Calculated properties

Q: What does r²SCAN+rVV10 give for ZnInAsTe (space group R3m) (at 300 K)?
A: The lattice contribution to the thermal conductivity parallel to a is 13 W/(m K), the LTC along the b-axis is 13 W/(m K) and the c-axis lattice thermal conductivity is 11 W/(m K).

Q: What does r²SCAN+U give for La2NiPtO6 (space group P21/c) (at 300 K)?
A: The κ_ph is 4.7 W/(m K), the lattice thermal conductivity without isotope scattering is 4.7 W/(m K), the lattice thermal conductivity at a grain size of 100 nm is 3.1 W/(m K), the phonon thermal diffusivity D_ph is 1.8 mm²/s, the isochoric volumetric heat capacity is 2.69 MJ/(m³ K) and the anharmonic linewidth/frequency (heat-capacity-weighted, %) is 2.5.

Task: estimate the r²SCAN+rVV10 result for monoclinic SnTeSe₄ (space group #10) (300 K).
Answer: κ_ph 3.8 W/(m K), lattice thermal conductivity without isotope scattering 3.8 W/(m K), lattice thermal conductivity at a grain size of 100 nm 2.6 W/(m K), phonon thermal diffusivity D_ph 2.6 mm²/s, isochoric volumetric heat capacity 1.47 MJ/(m³ K) and anharmonic linewidth/frequency (heat-capacity-weighted, %) 2.8

Q: What does r²SCAN+rVV10 give for rhombohedral GeSb₂Te₄ (space group #160) (300 K)?
A: The κ_ph is 1.3 W/(m K), the lattice thermal conductivity without isotope scattering is 1.4 W/(m K), the lattice thermal conductivity at a grain size of 100 nm is 1.1 W/(m K), the phonon thermal diffusivity D_ph is 1.0 mm²/s, the isochoric volumetric heat capacity is 1.30 MJ/(m³ K) and the anharmonic linewidth/frequency (heat-capacity-weighted, %) is 2.8.
In the lab, GeSb2Te4 (alloy, R-3m) shows a thermal conductivity of 1.4 W/(m K) (in the basal plane, 300 K, less the electrons' part, total conductivity less Wiedemann-Franz electronic part).